| Compound | Space group | System | Method | Calculated electronic band gap [eV] | measured |
|---|---|---|---|---|---|
| monoclinic TiSi29N40 | Pm, no. 6 | start: r²SCAN | GW (G₀W₀@r2SCAN) | 4.9 | - |
| orthorhombic BiGaTe | Pnma, no. 62 | - | HSE06 hybrid DFT | 1.0 | - |
| cubic TiV2O7 | Pa-3, no. 205 | - | HSE06 hybrid DFT | 3.4 | - |
| TiO2-II | Pbcn | - | r2SCAN+rVV10 | 3.1 | TiO2 (Pbcn): band gap = 3.18 eV (powder, nanostructure, valence-loss EELS and UV-VIS diffuse reflectance) |
| Cu2MgSiTe3S | Cm | - | HSE06 hybrid DFT | 1.7 | - |
| monoclinic cadmium thiogermanate | Cc, no. 9 | - | HSE06 hybrid DFT | 2.4 | band gap = 2.49 eV (single crystal, direct, photocurrent quantum yield spectra) |
| Sc2NiAl8 | P4/mmm | - | r2SCAN meta-GGA | 0.0 | - |
| Pd4H | Pm-3m | - | r2SCAN meta-GGA | 0.0 | - |